Crystal	Space group	System	Method	Average volume per atom [Å^3/atom]	lab value
anatase (TiO2)	-	-	r²SCAN	11.4	volume = 11.36 Å³/atom (diffraction)
VMnB	Cmcm, no. 63	-	r²SCAN	10.5	-
Y3MoN5	P21/m, no. 11	-	r²SCAN	14.9	-
Nb2N3	Fddd, no. 70	-	r²SCAN	12.1	-
Cr3Co2SiC	Fd-3m, no. 227	-	r²SCAN	10.4	-
ZnGa2SiS6	C2, no. 5	-	r2SCAN+rVV10	21.1	-
Co3WN5	P3m1, no. 156	-	r²SCAN	9.7	-
FeGaGe2	P42/mnm, no. 136	-	r²SCAN	16.6	-
ScTa2Os5B2	P4/mbm	-	r²SCAN	13.5	-
CaRuO5	P1	-	r²SCAN	14.9	-
SrAg3GaSe4	C2/c	-	r²SCAN	23.6	-
ZnWSiN4	P21	-	r²SCAN	12.7	-
Hf2MoO7	P-1, no. 2	-	r2SCAN+rVV10	11.8	-
NiPd2	Immm, no. 71	-	r²SCAN	13.7	-
moganite-type AlPO4	P2/c, no. 13	-	r²SCAN	12.9	volume = 12.82 Å³/atom (300 K, diffraction)
Mo3C2H	P-6m2	-	r²SCAN	9.8	-
TiSnSi	Fdd2, no. 43	-	r²SCAN	17.5	-
Fe3SiO6F	P1, no. 1	-	r2SCAN+U	11.4	-
La2WO5	P-1, no. 2	-	r²SCAN	15.5	-
Ni2MnTe2	P-3m1, no. 164	-	r²SCAN	19.4	-
Ni2ZnB2	Cmmm	-	r²SCAN	9.1	-
Sr2YMn2FeO9	P-3c1	-	r2SCAN+U	11.2	-
TiW6Fe	R-3m, no. 166	-	r²SCAN	15.4	-
NiZrSe5	Pmn21	-	r2SCAN+rVV10	21.5	-
TiTa3N6	Cm, no. 8	-	r²SCAN	11.8	-
YPt7Al4	Immm	no spin	r²SCAN	15.3	-
RhSbS3	R-3, no. 148	-	vdW-DF3-opt2	21.3	-
YNbCo	Pbcm, no. 57	-	r²SCAN	19.6	-
CaCSbF	P21/c, no. 14	-	r²SCAN	19.4	-
CaAg2WS4	P-1, no. 2	-	r²SCAN	20.9	-
In2Ge3N4	P21/m, no. 11	-	r²SCAN	15.4	-
ScVWO7	P21/c, no. 14	-	r2SCAN+rVV10	12.5	-